First-principles data

## Re2Ni4GaAl (C2/m)
PET-OMat-S (machine-learned potential) results
remark: without LO-TO splitting
maximum zone-center phonon frequency (no LO-TO splitting): 333 cm-1

## HfCoNiSi2 (I-4m2)
PET-OMat-S (machine-learned potential) results
remark: without LO-TO splitting
maximum zone-center phonon frequency (no LO-TO splitting): 508 cm-1

## RuNiAl2 (P4/mmm)
PBEsol results
remark: without LO-TO splitting
maximum zone-center phonon frequency (no LO-TO splitting): 387 cm-1

## WMoSi4 (Cmmm)
PBE results
remark: without LO-TO splitting
maximum zone-center phonon frequency (no LO-TO splitting): 433 cm-1

## NbWO4 (Cmmm)
PET-OMAD-S (machine-learned potential) results
remark: without LO-TO splitting
maximum zone-center phonon frequency (no LO-TO splitting): 703 cm-1

## TaNbC2 (P4/mmm)
r2SCAN+D3(BJ) results
remark: without LO-TO splitting
maximum zone-center phonon frequency (no LO-TO splitting): 618 cm-1

## MnNbC2 (P6_3/mmc)
PBEsol results
remark: without LO-TO splitting
maximum zone-center phonon frequency (no LO-TO splitting): 656 cm-1

## Fe3Sn (Fm-3m)
SevenNet-0 (machine-learned potential) results
remark: without LO-TO splitting
maximum zone-center phonon frequency (no LO-TO splitting): 182 cm-1

## Ru2CoNi (Pmmm)
SevenNet-l3i5 (machine-learned potential) results
remark: without LO-TO splitting
maximum zone-center phonon frequency (no LO-TO splitting): 266 cm-1

## TaNbRu2 (P4/mmm)
PET-MAD-S 1.6 (machine-learned potential) results
remark: without LO-TO splitting
maximum zone-center phonon frequency (no LO-TO splitting): 193 cm-1

## MgSnAs2 (R3m)
PET-OMat-S (machine-learned potential) results
remark: without LO-TO splitting
maximum zone-center phonon frequency (no LO-TO splitting): 304 cm-1

## RhCo2 (P-3m1)
PET-OMat-S (machine-learned potential) results
remark: without LO-TO splitting
maximum zone-center phonon frequency (no LO-TO splitting): 269 cm-1

## CoCu (P-6m2)
PBEsol results
remark: without LO-TO splitting
maximum zone-center phonon frequency (no LO-TO splitting): 279 cm-1

## IrCoGeSi (P2_1)
SevenNet-l3i5 (machine-learned potential) results
remark: without LO-TO splitting
maximum zone-center phonon frequency (no LO-TO splitting): 415 cm-1

## CaCuAlSb2 (P3m1)
MACE-MPA-0 (machine-learned potential) results
remark: without LO-TO splitting
maximum zone-center phonon frequency (no LO-TO splitting): 291 cm-1

## LiZrSiP (P4/nmm)
LDA results
remark: without LO-TO splitting
maximum zone-center phonon frequency (no LO-TO splitting): 520 cm-1

## Zn3SSeTe (Cm)
Stillinger-Weber (force field) results
remark: without LO-TO splitting
maximum zone-center phonon frequency (no LO-TO splitting): 428 cm-1

## Al5InP6 (Cm)
PBEsol results
remark: without LO-TO splitting
maximum zone-center phonon frequency (no LO-TO splitting): 440 cm-1

## AgGaO2 (P3m1)
PBEsol results
remark: without LO-TO splitting
maximum zone-center phonon frequency (no LO-TO splitting): 718 cm-1
measured: AgGaO2 (3-layer polytype, R-3m): highest zone-centre phonon 674 cm⁻¹ (powder, Raman)

## TiSi3C4 (P3m1)
PET-OMAD-S (machine-learned potential) results
remark: without LO-TO splitting
maximum zone-center phonon frequency (no LO-TO splitting): 855 cm-1

## Cr2Te3 (R-3)
PET-OMat-S (machine-learned potential) results
remark: without LO-TO splitting
maximum zone-center phonon frequency (no LO-TO splitting): 221 cm-1

## ZrCoNiSi2 (I-4m2)
MACE-MPA-0 (machine-learned potential) results
remark: without LO-TO splitting
maximum zone-center phonon frequency (no LO-TO splitting): 439 cm-1

## HfZr2N3 (Immm)
SevenNet-l3i5 (machine-learned potential) results
remark: without LO-TO splitting
maximum zone-center phonon frequency (no LO-TO splitting): 477 cm-1

## Ga2AsBi (P3m1)
PBE results
remark: without LO-TO splitting
maximum zone-center phonon frequency (no LO-TO splitting): 233 cm-1